First-principles data

formula; space group; system; functional; remark; result; expt.
ZnN₂H₄Se; P2₁, no. 4; -; PBEsol; -; "unit cell dimension a 3.872 angstrom; cell parameter along the b axis 6.386 angstrom; lattice constant c 7.209 angstrom"; -
KNa₂AsO₄; I4̄2m, no. 121; Si_{As}, 1 of 4 replaced; r2SCAN; -; "total spin moment per cell 1 μB; largest atomic spin magnetic moment 0.197 μB"; -
fluorite-type AuGa₂; -; -; r2SCAN; -; mean atomic volume 19.0 A^3/atom; volume 18.57 Å³/atom (diffraction)
(112̄0) BaAgBi surface; P6₃/mmc, no. 194; 9.8 Å thick; PBE; -; electron affinity χ 3.08 eV; -
InGaPAs; Pm; (010) surface, 18.3 Å film; PBEsol; -; calculated band-gap energy 0.91 eV; -
Sb₂Te₃; R3̄m, no. 166; sheet, 2 ML; PBEsol+D3(BJ); -; ionisation energy 4.59 eV; -
WC-type NbN; P-6m2; (11-20) surface, 10.3 Å film; PBEsol; -; work function 4.13 eV; NbN (phase not stated): work function 3.92 eV
(112̄0) Cr₃TaCN₃ surface; P3m1, no. 156; 6.9 Å thick; PBEsol; doubtful; work function 4.11 eV; -